Computed values

[BEEF-vdW] parascandolaite (potassium magnesium fluoride) (remark: without LO-TO splitting): top optical phonon = 409 cm⁻¹ [expt.: highest zone-centre phonon 456.7 cm⁻¹ (single crystal, infrared reflectivity at room temperature)]
[AM05] rock-salt lithium fluoride (remark: without LO-TO splitting): top optical phonon = 284 cm⁻¹ [expt.: highest zone-centre phonon 305.2 cm⁻¹]
[PBE0] rock-salt nickel oxide (remark: without LO-TO splitting): top optical phonon = 381 cm⁻¹ [expt.: highest zone-centre phonon 399 cm⁻¹ (at room temperature, by infrared reflectivity, on a single crystal)]
[r2SCAN+rVV10] Sn4As3 (R-3m) (remark: without LO-TO splitting): top optical phonon = 172 cm⁻¹ [expt.: Sn4As3 (R3m): highest zone-centre phonon 178 cm⁻¹ (single crystal, polarized Raman)]
[revPBE] K4Nb6O17 (Pna21) (remark: without LO-TO splitting): top optical phonon = 875 cm⁻¹
[PET-OMat, harmonic, on a structure that the potential relaxed and DFT didn't] rock-salt BaSe (Fm-3m) (remark: without LO-TO splitting): top optical phonon = 99 cm⁻¹ [expt.: highest zone-centre phonon 100 cm⁻¹ (infrared reflection TO mode)]
[r2SCAN+D3] orthorhombic PdSe2 (Pbca) (remark: without LO-TO splitting): top optical phonon = 269 cm⁻¹ [expt.: highest zone-centre phonon 271.5 cm⁻¹ (orthorhombic puckered pentagonal layered, 300 K, Raman)]
[LDA] zinc-blende indium phosphide (remark: without LO-TO splitting): top optical phonon = 304 cm⁻¹ [expt.: highest zone-centre phonon 306.9 cm⁻¹ (zinc blende (B3), confocal micro-Raman)]
[RPBE] spinel cadmium chromite (Fd-3m) (remark: without LO-TO splitting): top optical phonon = 626 cm⁻¹ [expt.: highest zone-centre phonon 647 cm⁻¹ (cubic spinel, single crystal, 290 K, Raman scattering)]
[GGA-PBE] rock-salt sodium iodide (remark: without LO-TO splitting): top optical phonon = 103 cm⁻¹ [expt.: NaI (Fm-3m): highest zone-centre phonon 115 cm⁻¹ (film, far-infrared transmission)]
[r2SCAN-L] wurtzite aluminum nitride (remark: without LO-TO splitting): top optical phonon = 732 cm⁻¹ [expt.: AlN (F-43m): highest zone-centre phonon 646 cm⁻¹ (film, infrared spectroscopic ellipsometry)]
[r2SCAN0] chalcopyrite copper iron sulfide (remark: without LO-TO splitting): top optical phonon = 367 cm⁻¹
[RPBE] β-potassium sulfate (remark: without LO-TO splitting): top optical phonon = 1097 cm⁻¹ [expt.: highest zone-centre phonon 1146 cm⁻¹ (powder, Raman)]
[AM05] SrBi2Nb2O9 (Cmc21) (remark: without LO-TO splitting): top optical phonon = 865 cm⁻¹
[r2SCAN0] zinc-blende GaP (F-43m) (remark: without LO-TO splitting): top optical phonon = 371 cm⁻¹ [expt.: highest zone-centre phonon 367 cm⁻¹ (zinc blende, Raman spectroscopy)]
[GGA-PBE] rock-salt potassium chloride (remark: without LO-TO splitting): top optical phonon = 126 cm⁻¹ [expt.: highest zone-centre phonon 145.4 cm⁻¹]
[MS2] hexagonal close-packed zinc (remark: without LO-TO splitting): top optical phonon = 145 cm⁻¹ [expt.: highest zone-centre phonon 4.57 THz, or 152 cm⁻¹ (hcp, 80 K, Γ3+ mode)]
[BEEF-vdW] rutile-type ruthenium dioxide (remark: without LO-TO splitting): top optical phonon = 660 cm⁻¹ [expt.: highest zone-centre phonon 716 cm⁻¹ (rutile, single crystal, B2g, highest of Raman-active modes only, Raman scattering)]
[r2SCAN+rVV10] rhombohedral bismuth telluride (remark: without LO-TO splitting): top optical phonon = 146 cm⁻¹ [expt.: highest zone-centre phonon 134 cm⁻¹ (single crystal, 298 K, A1g Raman mode, bulk, Raman spectroscopy)]
[MS2] rock-salt NbC (Fm-3m) (remark: without LO-TO splitting): top optical phonon = 544 cm⁻¹ [expt.: zone-centre TO phonon 17 THz, or 567 cm⁻¹ (zone-centre optical mode, TO and LO not distinguished)]
[B3LYP] orthorhombic YFeO3 (Pnma) (remark: without LO-TO splitting): top optical phonon = 635 cm⁻¹
[vdW-DF2] Sr-122 (I4/mmm) (remark: without LO-TO splitting): top optical phonon = 233 cm⁻¹ [expt.: highest zone-centre phonon 264 cm⁻¹ (tetragonal ThCr2Si2 type, 300 K, polarized Raman scattering)]
[AM05] fluorite CdF2 (Fm-3m) (remark: without LO-TO splitting): top optical phonon = 294 cm⁻¹ [expt.: highest zone-centre phonon 315 cm⁻¹ (300 K, Raman scattering)]
[revTPSS] chalcopyrite copper indium sulfide (remark: without LO-TO splitting): top optical phonon = 310 cm⁻¹ [expt.: highest zone-centre phonon 328 cm⁻¹ (infrared spectroscopy)]